Calculations on monoclinic AlInN6Sc2Y2 (No. 10) ((001) biaxial strain, ε = -1.5%) with PBEsol yield an energy relative to the unstrained cell of 7.811 meV/atom and a mean in-plane stress, positive in tension of -6.862 GPa.
With r2SCAN+rVV10, we obtain for monoclinic MoSe8Sn2V (No. 10) (under 4 GPa) a density of states within about 0.4 eV of the Fermi level of 0.509 states/eV per atom.
With GW (G₀W₀@PBE), we obtain for trigonal ordered MoSe1.5Te0.5 (No. 156) ((0001) biaxial strain, ε = -0.75%) (remark: doubtful) a calculated band gap of 0.77 eV. Experiment gives MoSe1.5Te0.5 (alloy, P63/mmc) an optical gap of 1.42 eV (1 layer, photoluminescence peak).
Calculations on trigonal Ag6Co5Ir (No. 156) with PET-OMat-S (machine-learned potential) yield a lowest optical phonon at the zone centre (negative if imaginary) of 19.03 cm⁻¹.
Calculations on a 2D sheet of CaH2O2 (biaxial in-plane strain ε = +3%) with PBEsol yield an energy relative to the unstrained cell of 7.604 meV/atom and a mean in-plane stress, positive in tension of 1.692 N/m.
Calculations on cubic B6La (No. 221) (under 10 GPa) with r2SCAN+D3(BJ) yield a density of states within about 0.2 eV of the Fermi level of 0.112 states/eV per atom.
With LDA+U, we obtain for SrCaTi2O6 (P4/mmm) a calculated smallest direct gap of 2.443 eV.
With rev-vdW-DF2, we obtain for trigonal SnTe6WZr (No. 156) a calculated band gap of 0.00 eV.